First-principles data

TaMnCoRh (I-4m2) by DFT (PBEsol) => V/N 13.0 Å^3/atom
CdZn3S2Te2 (R3m) by DFT (PBEsol) => V/N 24.8 Å^3/atom
bcc Ar (Im-3m) by rVV10 => V/N 35.0 Å^3/atom
CrGa2 (P6/mmm) by OFR2 => V/N 14.8 Å^3/atom
PrRuSi (P4/nmm) by SevenNet-0 (machine-learned potential) => V/N 21.1 Å^3/atom; vs lab value: volume 20.15 Å³/atom (diffraction)
In3Al2Sb2As3 (Imm2), +2% biaxial strain parallel to (010) by DFT (r2SCAN) => V/N 29.4 Å^3/atom
Hf4WN4 (I4/m) by MACE-MPA-0 (machine-learned potential) => V/N 12.4 Å^3/atom
hcp Lu by vdW-DF2 => V/N 30.1 Å^3/atom; vs lab value: volume 29.50 Å³/atom (diffraction)